When Mg₃Sn (#65) is calculated with PET-OMat-S (machine-learned potential), the volume is 23.1 Å³ per atom.
We ran GGA-PBE on a (001)-oriented surface of InTe (#225) (12.6 Å thick film) and found that its work function is 4.40 eV.
When a (010)-oriented surface of ordered W₀.₇₅Mo₀.₂₅ (#65) (6.7 Å thick film) is calculated with WC, the computed band gap is 0.00 eV.
When an Y(Zr) center in a sheet of ZrSeTe (Y doping level: 14.3%) is calculated with GGA-PBEsol, the height between the outermost atoms is 3.440 Å, the mean distance from the doped site to its 6 nearest neighbours is 2.910 Å and the change in area per atom is 1.704 %.
When a (112̄0)-oriented surface of R8 Ge (slab thickness 7.5 Å, H-passivated) is calculated with GGA-PBE, the electron affinity is 3.68 eV.
We ran GGA-PBEsol on a Zn(Ga) center in In₂GaAlP₄ (#1) ((001) biaxial strain ε_∥ = -2% (ordered-cell indexing), 1 of 4 sublattice sites) and found that its computed widest gap near the Fermi level is 1.272 eV and its computed gap between filled and empty levels is 0.000 eV. When undoped Al0.25Ga0.25In0.5P (alloy, F-43m) is measured, the band gap is 2.25 eV (disordered alloy, at direct-indirect crossover composition).
When a neutral Bᵢ center in MoAl₁₂ (#204) (26 atoms/cell) is calculated with DFT-LDA, the density of states within about 0.4 eV of the Fermi level is 0.293 states/eV per atom.
We ran PBE+D3(BJ) on CsPbICl₂ (#123) and found that its hole mass (harmonic mean over directions) is 0.168 m_e and its highest zone-centre vibration of the computed cell is 123.6 cm⁻¹.
When TaVN₂ (#150) is calculated with PET-OMAD-S (machine-learned potential), the bulk modulus is 296 GPa.
When Y₂ScAlO₆ (#187) is calculated with GGA-PBEsol, the lattice constant a is 3.510 Å and the lattice constant c is 11.73 Å.
When a (112̄0)-oriented surface of delta′-NbN (7.5 Å thick film) is calculated with GGA-PBE, the surface energy is 2.54 J/m².
When a Ru(In) center (site 3 of 4) in In₂AlP₂Sb (#156) (site fraction 1/12) is calculated with GGA-PBEsol (remark: doubtful: the moment doesn't fit the electron count, so bands are partly filled on this k-mesh), the net spin moment of the cell is 0.628 μB and the largest spin moment on one atom is 0.230 μB.
We ran GGA-PBE on Mg₂CdO₃ (#71) and found that its computed band gap is 1.77 eV.
We ran r²SCAN on a neutral Hᵢ center in LaYGeO₅ (#7) (32 atoms/cell) and found that its net spin moment of the cell is 1 μB and its largest spin moment on one atom is 0.128 μB.
When a Ge(Al) center in In₂AlP₂As (#156) (site fraction 1/4) is calculated with r²SCAN (remark: doubtful: the moment doesn't fit the electron count, so bands are partly filled on this k-mesh), the net spin moment of the cell is 0.557 μB and the largest spin moment on one atom is 0.097 μB.
When a neutral v(Al) center in GaAlNP (#25) (32 atoms/cell) is calculated with GGA-PBE (remark: doubtful), the density of states within about 0.4 eV of the Fermi level is 0.151 states/eV per atom.
When a sheet of 1T-CrTe2 (P-3m1) (3 layers) is calculated with rev-vdW-DF2, the work function is 5.30 eV.
When the (110) surface of Li2AgGe (Fm-3m) (6.6 Å film) is calculated with r²SCAN (remark: doubtful: it includes the strain energy of another functional's geometry), the surface energy is 0.75 J/m².
When a (010)-oriented surface of NiSi₂P₃ (#44) (11.1 Å thick film) is calculated with GGA-PBEsol, the work function is 5.55 eV.
When a neutral v(W) center in 2H-WS₂ (W-rich limit, 24-atom supercell) is calculated with r²SCAN (remark: doubtful: it includes the strain energy of another functional's geometry), the defect formation energy is 6.53 eV.
When a neutral v(N) center (next to 1 Ge and 2 Si) in ordered Ge₀.₅Si₂.₅N₄ (#82) (28 atoms/cell) is calculated with HSE06@PBE, the computed widest gap near the Fermi level is 1.709 eV, the computed gap between filled and empty levels is 1.021 eV, the net spin moment of the cell is 1 μB and the largest spin moment on one atom is 0.168 μB.
When Mg₂ZnCd₃O₆ (#8) is calculated with SevenNet-l3i5 (machine-learned potential), the energy of formation is -1.60 eV per atom.
We ran HSE on a (112̄0)-oriented surface of ZnTe (#181) (7.8 Å thick film) and found that its computed smallest direct gap is 1.336 eV. Experimentally, bulk ZnTe (F-43m) has a band gap of 2.26 eV.
When an isolated sheet of SiV₂MoO₁₀ (#81) (thickness 1 layer) is calculated with vdW-DF-C09, the computed band gap is 1.98 eV.
We ran GGA-PBEsol on Sb₄SeS₂Te₃ (#8) and found that its volume is 28.0 Å³ per atom.
When GeSiO4 (Cmmm) is calculated with GGA-PBEsol (remark: doubtful: it includes the strain energy of another functional's geometry), the energy of formation is -2.16 eV per atom.
We ran HSE06@PBE on a neutral v(Se) center in Mg₃HgS₃Se (#6) (32 atoms/cell) and found that its computed widest gap near the Fermi level is 2.598 eV and its computed gap between filled and empty levels is 2.598 eV.
We ran GGA-PBE on the (11-20) surface of CaGa2P2 (P63/mmc) (7.7 Å film) and found that its electron affinity is 3.57 eV.
We ran r²SCAN on the (001) surface of CaBi2 (Cmcm) (11.3 Å film) and found that its mean distance to the nearest neighbour is 3.206 Å, its distance between the film's outermost nuclei is 9.290 Å and its shortest distance between two atoms is 2.988 Å.
We ran DFT-LDA on an isolated sheet of 1T-PtSSe (number of layers: 4) (remark: doubtful) and found that its work function is 5.84 eV.
We ran GGA-PBE on a S(As) center (site 3 of 3) in ordered AlAs₀.₅Sb₀.₅ (#1) (site fraction 1/6) and found that its lattice constant a is 4.246 Å, its lattice constant b is 7.337 Å, its lattice constant c is 11.11 Å, its mean distance from the doped site to its 4 nearest neighbours is 2.553 Å and its change in volume per atom is -0.076 %.
We ran GGA-PBEsol on a (100)-oriented surface of V₂Al₅ (#127) (13.4 Å thick film) and found that its mean distance to the nearest neighbour is 2.631 Å, its distance between the film's outermost nuclei is 12.55 Å and its shortest distance between two atoms is 2.578 Å.